rhombohedral NaBiO3 in R3c, rhombohedral, started as R3c
functional: r²SCAN
average electron effective mass: 0.66 m0

orthorhombic Lu2YAl3O9 in Cmmm, orthorhombic
functional: GGA-PBE
calculated Eg^dir: 3.600 eV

InTaO4 in P-4m2
functional: GGA-PBE
remark: without LO-TO splitting
highest-frequency Γ mode without LO–TO splitting: 658 1/cm
experimental value: InTaO4 (P2/c): highest zone-centre phonon = 829 cm⁻¹ (powder, Raman scattering)

tetragonal Pb3SnS4 in P4/mmm, tetragonal
functional: DFT-LDA
formation energy from the elements: -0.58 eV/atom

monoclinic SnSiO4 in P2, monoclinic, +2% uniaxial strain along [010]
functional: r²SCAN
average electron effective mass: 0.49 m0

orthorhombic IrCo3 in Cmmm, orthorhombic, +1.5% biaxial strain in the (001) plane
functional: SevenNet-l3i5 (machine-learned potential)
mean atomic volume: 11.9 A^3/atom

trigonal In2GaAlN4 in P3m1, trigonal, -1% biaxial strain in the (0001) plane
functional: PET-MAD-S 1.6 (machine-learned potential)
mean atomic volume: 13.0 A^3/atom

cubic SiC7 in P-43m, cubic
functional: GGA-PBE
average electron effective mass: 0.42 m0

Fe3Co3Mg2C2 in P4mm
functional: r²SCAN
calculated band gap: 0.00 eV

cubic Ba in Im-3m, cubic
functional: GGA-PBE
C44: 10.37 GPa
Poisson's ratio (Hill): 0.232
longitudinal acoustic velocity (polycrystalline average): 2.145 km/s
polycrystalline transverse sound velocity: 1.267 km/s
Debye temperature from elastic constants: 104.7 K
experimental value: C44 = 9.5 GPa (single crystal), Poisson's ratio = 0.28 (bcc, polycrystal, derived from measured elastic moduli), longitudinal speed of sound = 2080 m/s, or 2.08 km/s (295 K), transverse speed of sound = 1160 m/s (295 K), Debye temperature = 110 K (approximate value)

Mn3Ag2Cu5 in P4/mmm, +0.8% biaxial strain in the (001) plane
functional: DFT-LDA
magnetization M: 1.05 μB/atom

tetragonal KCuH3 in I4/mcm, tetragonal, +1.5% biaxial strain in the (001) plane
functional: PET-OMAD-S (machine-learned potential)
remark: without LO-TO splitting
highest-frequency Γ mode without LO–TO splitting: 1593 1/cm

cubic perovskite PbSnO3 in Pm-3m
functional: GGA-PBEsol
density: 9.142 g cm⁻³
average nearest-neighbour interatomic distance: 2.209 Å
unit-cell parameter a: 4.080 Å
mean bond length between the Sn site and its 6 nearest neighbours: 2.040 Å
experimental value: PbSnO3 (phase not stated): density = 8.1 g/cm³

hexagonal AlB2 in P6/mmm, hexagonal, -3% biaxial strain in the (0001) plane
functional: r²SCAN
electronic density of states near the Fermi level (within about 0.2 eV): 0.118 states/eV per atom
E(ε) − E(0): 34.18 meV/atom
mean in-plane normal stress in the tension-positive convention: -22.39 GPa

Cd4Te3Se in P-43m, +3% biaxial strain in the (111) plane, other dimensions held
functional: PET-OMAD-S (machine-learned potential)
remark: without LO-TO splitting
highest-frequency Γ mode without LO–TO splitting: 148 1/cm

orthorhombic Ti4V3MoN4 in Pmm2, orthorhombic
functional: DFT-LDA
remark: doubtful: it includes the strain energy of another functional's geometry
formation energy from the elements: -1.47 eV/atom